PET-OMAD-S (machine-learned potential) run on InBr₃, isolated sheet finished: highest zone-centre vibration of the computed cell = 216.0 cm⁻¹
DFT (PBE) run on Ti₃ZrSi₄ (Pm), vanadium on the Ti site (site 3 of 3), 16.7% V finished: lattice constant a = 5.076 Å, lattice constant b = 3.681 Å, lattice constant c = 6.629 Å, mean distance from the doped site to its 7 nearest neighbours = 2.661 Å, change in volume per atom = -1.313 %
DFT (PBEsol) run on CuAl2-type RhZr₂ finished: formation energy = -0.6 eV/atom
DFT (PBE) run on NiCoTi₂Si₈ (Cmmm), Sc on the Ti site, 1 in 4 finished: density of states within about 0.4 eV of the Fermi level = 0.385 states/eV per atom
SCAN run on TiInO3 (R3c) finished: density of states within about 0.4 eV of the Fermi level = 0.422 states/eV per atom, spin polarisation near the Fermi level = 73.64 %, largest spin moment on one atom = 0.647 μB
PBE+D3(BJ) run on Mo₃TiTe₈ (Pm), Bi on the Te site (site 3 of 8), 12.5% Bi finished: density of states within about 0.4 eV of the Fermi level = 0.535 states/eV per atom
DFT (PBE) run on Sc₄YN₅(100) (C2/m), 4.7 Å film finished: mean distance to the nearest neighbour = 2.031 Å, distance between the film's outermost nuclei = 3.253 Å, shortest distance between two atoms = 1.991 Å
vdW-DF-C09 run on fcc Ir(001) (Fm-3m), 21.1 Å film finished: work function = 5.2 eV; vs observed: work function = 5.67 eV (fcc, single crystal, (001) face)
vdW-DF-cx run on Ni₄CoFe₃B₄ (Amm2) finished: net magnetic moment = 0.6 μB/atom
r2SCAN meta-GGA run on K2TaNbO6 (P4/mmm), neutral K vacancy, 40-atom cell (remark: doubtful: the cell isn't fully relaxed) finished: net spin moment of the cell = 0.563 μB, largest spin moment on one atom = 0.036 μB
HSE06 hybrid DFT run on AlAgS₂ (P3m1), P on the S site (6-fold site), 5.56% P finished: theoretical widest gap near the Fermi level = 1.901 eV, theoretical gap between filled and empty levels = 0.000 eV, net spin moment of the cell = 1 μB, largest spin moment on one atom = 0.207 μB; vs observed: undoped AlAgS2 (I-42d): band gap = 3.13 eV (single crystal, room-temperature gap)
HSE06@PBE run on Ga₂TeSe (Cm) finished: theoretical smallest direct gap = 1.202 eV; vs observed: GaTe0.5Se0.5 (alloy, monoclinic, C2/m): band gap = 1.8 eV (nanostructure, photoluminescence)
BLYP run on Ge₅SiN₈ (Pm) finished: theoretical widest gap near the Fermi level = 2.323 eV, theoretical gap between filled and empty levels = 2.323 eV
r2SCAN meta-GGA run on Al₂Li₃Pd₃ (Pmm2), neutral Li on the Al site (site 2 of 2), 32-atom cell finished: density of states within about 0.4 eV of the Fermi level = 0.367 states/eV per atom
r2SCAN meta-GGA run on NiPtSi₂(110) (P4mm), 4.6 Å film (remark: doubtful: the cells may differ in a second way, such as a distortion that only some of them made, so their differences needn't come from the stated change) finished: surface energy = 0.8 J/m2
HSE06@PBE run on Al₃B₂P₅(100) (Imm2), 7.2 Å film finished: ionization energy = 6.0 eV